With GGA-PBEsol, we obtain for CoPd3 intermetallic [P63/mmc] a magnetic moment of 0.8 μB per atom. Measurements on CoPd3 (alloy, Fm-3m) find a saturation moment per atom of 0.85 μB (magnetic induction). Calculations on a (001)-oriented surface of Na3HoCl6 (sodium holmium chloride) [P21/c] (5.0 Å film) with mTASK yield a magnetic moment of 0.4 μB per atom.